We ran LDA+U on CuMnO₂ [P1̄] and found that its largest local spin magnetic moment μ_spin is 3.735 μ_B. When it is measured, the ordered moment is 3.03 μB (triclinic low-temperature crednerite (C-1 setting), for Mn, 4 K, neutron powder diffraction).
We ran DFT-LDA on iron monosilicide (FeSi) [Fm3̄m] (remark: not the ground state) and found that its electronic density of states near the Fermi level (within about 0.2 eV) is 0.779 states/eV per atom, its average electron speed at the Fermi level is 2.129 10⁵ m/s and its largest local spin magnetic moment μ_spin is 0.000 μ_B.